Calculated properties

DFT-PBE run on tetragonal BST 50/50 (P4/mmm, no. 123), -3% isotropic strain within the (110) plane finished: lattice parameter along the a axis = 3.966 Å, cell parameter along the c axis = 7.733 Å, volumetric mass density = 5.695 g/cm³, mean nearest-neighbour (NN) spacing = 2.106 Å, smallest first-neighbour distance of oxygen = 1.899 Å, longest center-to-vertex distance in the O coordination polyhedron = 1.983 Å
DFT-PBE run on WMoN2 (P3m1), +1% biaxial strain in the (0001) plane finished: lattice parameter along the a axis = 5.790 Å, cell parameter along the c axis = 5.687 Å, volumetric mass density = 12.38 g/cm³, mean nearest-neighbour (NN) spacing = 2.166 Å, smallest first-neighbour distance of nitrogen = 2.146 Å, longest center-to-vertex distance in the N coordination polyhedron = 2.246 Å
DFT-PBEsol run on rhombohedral In5Cl9 (R-3c, no. 167), under 3 GPa finished: lattice parameter along the a axis = 11.84 Å, cell parameter along the c axis = 16.43 Å, volumetric mass density = 4.460 g/cm³, mean nearest-neighbour (NN) spacing = 2.631 Å, smallest first-neighbour distance of indium = 2.406 Å, longest center-to-vertex distance in the In coordination polyhedron = 3.316 Å [lab value: In5Cl9 (R-3c) at ambient pressure: a = 12.343, c = 17.831 Å (diffraction)]
DFT-PBEsol run on hexagonal In2GaAlO6 (P-6m2, no. 187) finished: lattice parameter along the a axis = 3.293 Å, cell parameter along the c axis = 11.98 Å, volumetric mass density = 6.230 g/cm³, mean nearest-neighbour (NN) spacing = 1.964 Å, smallest first-neighbour distance of aluminum = 1.875 Å, longest center-to-vertex distance in the Al coordination polyhedron = 1.901 Å
PBE+U run on tetragonal Mg5Eu9Ni4 (P4/mmm, no. 123) finished: lattice parameter along the a axis = 11.45 Å, cell parameter along the c axis = 3.963 Å
DFT-PBEsol run on Ga2AlInAs3Sb (Pmm2), -1.5% biaxial strain in the (010) plane finished: lattice parameter along the a axis = 4.080 Å, b-axis lattice constant = 8.429 Å, cell parameter along the c axis = 5.790 Å, volumetric mass density = 5.235 g/cm³, mean nearest-neighbour (NN) spacing = 2.499 Å, smallest first-neighbour distance of aluminum = 2.460 Å
DFT-PBEsol run on Ba2TiTaO6 (P4/mmm), -2% biaxial strain in the (001) plane finished: lattice parameter along the a axis = 3.952 Å, cell parameter along the c axis = 8.183 Å, volumetric mass density = 7.787 g/cm³, mean nearest-neighbour (NN) spacing = 2.144 Å, smallest first-neighbour distance of oxygen = 1.976 Å, longest center-to-vertex distance in the O coordination polyhedron = 2.069 Å
DFT-PBEsol run on orthorhombic Ca2AgSn (Amm2, no. 38), -1.6% [001] uniaxial strain finished: lattice parameter along the a axis = 4.837 Å, b-axis lattice constant = 3.818 Å, cell parameter along the c axis = 11.60 Å, volumetric mass density = 4.755 g/cm³, mean nearest-neighbour (NN) spacing = 3.069 Å, smallest first-neighbour distance of tin = 2.942 Å